crystal & symmetry & system & theory & remark & result & experiment \\
\hline
cubic perovskite KMgF3 & - & - & PBEsol+D3(BJ) & - & wavenumber of the lowest-lying optical phonon at the Brillouin zone centre (negative if imaginary) 154.2 1/cm; one-third of the trace of the high-frequency dielectric tensor 2.129; directionally averaged long-wavelength refractive index 1.459; refractive index difference n_e − n_o 0.000 & electronic permittivity 1.85 (single crystal, infrared reflectivity at room temperature), refractive index 1.404 (powder, at 589 nm, grain immersion) \\
zinc-blende CdS & F-43m & +1.5% uniaxial strain along [111] & Stillinger-Weber (force field) & without LO-TO splitting & highest Γ-point phonon frequency 380 1/cm & CdS (F-43m): highest zone-centre phonon 246 cm⁻¹ (film, 4.1 nm, 100 K, in situ resonant Raman) \\